DFT results

compound & symmetry & case & theory & remark & result & experimental value \\
\hline
TaAgS3 & Cmcm, orthorhombic & neutral S vacancy (VS) (10-fold site), 30-atom cell, from the pure elements & PET-OMat-S (machine-learned potential) & - & defect formation energy 1.05 eV & - \\
Ni3Te4 & C2/m, monoclinic & - & DFT-PBE & - & density of states within about 0.4 eV of the Fermi level 0.587 states/eV per atom & - \\
BiBaO2Cl & Cmcm, orthorhombic & (100) surface plane, 5.8 Å film & PBEsol+D3(BJ) & - & electron affinity 3.59 eV & - \\
MoNbTe4 & P-6m2 & W substituting for Mo, 1 in 4 & rev-vdW-DF2 & - & density of states within about 0.4 eV of the Fermi level 0.453 states/eV per atom & - \\
MoTaS4 & P-6m2, hexagonal & - & rev-vdW-DF2 & - & density of states within about 0.4 eV of the Fermi level 0.330 states/eV per atom & - \\
TlMo6Se8 & R-3, rhombohedral & Br at the Se position (BrSe) (3-fold site), 1 in 16 & PET-OMAD-S (machine-learned potential) & - & substitution energy -0.26 eV & - \\
Li15Si4 & I-43d & Ge substituting for Si, 1 in 8 & DFT-PBE & doubtful: it includes the strain energy of another functional's geometry & substitution energy -0.45 eV & - \\
Al2GeSiO7 & Cm, monoclinic & (010) surface plane, 3.9 Å film & HSE06@PBE & - & theoretical smallest direct gap 2.962 eV & - \\
Cs2Pt3S4 & Fmmm & - & DFT-r2SCAN & doubtful: it includes the strain energy of another functional's geometry & energy of formation -0.91 eV per atom & - \\
MoGeSi & I4mm, tetragonal & (110) surface plane, 9.1 Å film & WC & - & density of states within about 0.2 eV of the Fermi level 0.533 states/eV per atom & - \\
wurtzite InP & - & (11-20) surface plane, 6.2 Å film & CHGNet 0.3.0+D3(BJ) (machine-learned potential) & - & surface energy 0.41 J/m² & InP (F-43m): surface energy = 0.86 J/m² ((110) face, fracture surface energy) \\
Cu2TeSe & P-6m2 & (11-20) surface, 8.1 Å film & DFT-PBEsol & - & work function 5.11 eV & - \\
AlGaInAs3 & Cm, monoclinic & - & HSEsol & - & theoretical widest gap near the Fermi level 1.463 eV; theoretical gap between filled and empty levels 1.463 eV & - \\
NiSi & Pmmn, orthorhombic & (010) surface plane, 6.6 Å film & DFT-r2SCAN & - & theoretical band gap 0.00 eV & bulk NiSi (Pnma): band gap = 0 eV (metallic, no gap) \\
HfMgN2 & I-42d, tetragonal & - & PET-OMAD-S (machine-learned potential) & - & volume 13.9 Å³ per atom & - \\
ordered Hf0.5Ti0.5O2 & I4_1md, tetragonal & - & SCAN & doubtful: it includes the strain energy of another functional's geometry & energy of formation -3.62 eV per atom & HfTiO4 (orthorhombic alpha-PbO2 type, disordered, Pbcn): formation enthalpy = -2034 kJ/mol (powder, 298 K, oxide-melt solution calorimetry with tabulated oxide enthalpies) \\
InGa3Se4 & P3m1 & Te substituting for Se (site 4 of 4), 1 in 16 & r²SCAN+D3(BJ) & - & lattice constant a 3.838 Å; lattice constant c 16.34 Å; mean distance from the doped site to its 3 nearest neighbours 2.631 Å; change in volume per atom 1.575 % & - \\
ordered Zn0.75Cd0.25S & P-43m, cubic & - & DFT-PBEsol & - & energy of mixing from CdS and ZnS in the F-43m structure 14.85 meV/atom & - \\
K3NbO8 & I-42m & neutral O vacancy (3-fold site), 24-atom cell, from the pure elements & DFT-PBEsol & - & defect formation energy 0.00 eV & - \\
PbGe & F-43m, cubic & neutral Ge vacancy (VGe), 32-atom cell, Pb-rich & DFT-PBE & - & defect formation energy 0.95 eV & - \\
Ga2NAs & P3m1, trigonal & (11-20) surface plane, 3.6 Å film & DFT-PBE & - & ionization potential 5.16 eV & - \\
Pt & - & (001) surface plane, 11.9 Å film & PBE+rVV10L & - & work function 5.78 eV & Pt (Fm-3m): work function = 5.36 eV (average over surfaces) \\
CrF3 & R-3c & - & mBJ & - & largest spin moment on one atom 2.767 μB & ordered moment = 3 μB (for Cr, 4.2 K) \\
CdS & P6_3/mmc, hexagonal & (10-10) surface plane, 13.2 Å film & DFT (LDA) & - & theoretical band gap 0.54 eV & bulk CdS (P63mc): band gap = 2.5 eV (298 K) \\
MnNa3CAsO7 & P2_1/m, monoclinic & - & DFT-PBE & - & mean electron mass 0.53 electron masses & - \\
TiSrBaO4 & I4mm, tetragonal & (100) surface plane, 7.9 Å film & DFT-PBEsol & - & electron affinity 1.42 eV & - \\
GeTiO3 & - & Sb at the Ge position (SbGe) in a sheet, 16.7% Sb & DFT-PBEsol & doubtful & ionization potential 3.68 eV & - \\
CuNiCo & I4mm, tetragonal & (110) surface plane, 8.8 Å film & DFT-r2SCAN & - & net moment 0.86 μB per atom & - \\
VTiS4 & P-3m1, trigonal & neutral Ti vacancy (Vac_Ti), under -2.4% of biaxial strain in the (0001) plane, 24-atom cell & DFT (LDA) & - & density of states within about 0.4 eV of the Fermi level 0.626 states/eV per atom & - \\
GeCrTe3 & - & Al at the Cr position (AlCr) in a sheet, 1 in 6 & DFT-PBEsol & doubtful & net spin moment of the cell 15 μB & - \\
HfSSe & P-3m1, trigonal & sheet, 4 layers & PBE+D3(BJ) & - & mean distance to the nearest neighbour 2.580 Å; height between the outermost atoms 20.80 Å; mean spacing of the layers 5.894 Å & - \\
alpha-cristobalite SiO2 & P41212 & (001) surface, 7.0 Å film & DFT (LDA) & - & theoretical band gap 4.28 eV & SiO2 (P3221): optical gap = 8.5 eV (the onset of absorption, not the exciton's peak, at 80 K, by optical absorption, on a single crystal) \\